DFT results

Compound & Space group & System & Functional & Remark & Result & lab value \\
\hline
Si3C & Imm2, orthorhombic & B dopant on a Si site (B_Si) (site 3 of 3), substitution level 1/24 & revPBE & doubtful: it includes the strain energy of another functional's geometry & substitution energy 0.74 eV & - \\
CoNi2PdSi8 & Pmm2, orthorhombic & - & r2SCAN meta-GGA & - & formation energy -0.33 eV per atom & - \\
monoclinic Ga2S3 & Cc & (010) surface, 13.1 Å film & GGA-PBE & - & surface energy 0.41 J/m² & - \\
Al3GaN4 & P3m1 & - & GGA-PBE & - & calculated band gap 3.35 eV & Al3GaN4 (alloy, P63mc): band gap 5.2 eV (film, doped, 295 K, photoluminescence) \\
cubic BaF2 & Fm-3m & Pb substituting for Ba, 1 in 8 & HSE06@PBE & - & calculated widest gap near the Fermi level 7.348 eV; calculated gap between filled and empty levels 7.348 eV & undoped BaF2 (Fm-3m): band gap 10.5 eV \\
Al2PAs (11-20) & R3m, rhombohedral & 3.9 Å thick film & PBE0@PBE & - & calculated smallest direct gap 3.657 eV & - \\
WMo2S6 & Cm, monoclinic & 2D form, 2L & PBE+D3(BJ) & doubtful & electron affinity 4.10 eV & - \\
NaMo3Se3 & P63/m & Ca substituting for Na, 1 in 4 & r2SCAN meta-GGA & - & substitution energy -0.77 eV & - \\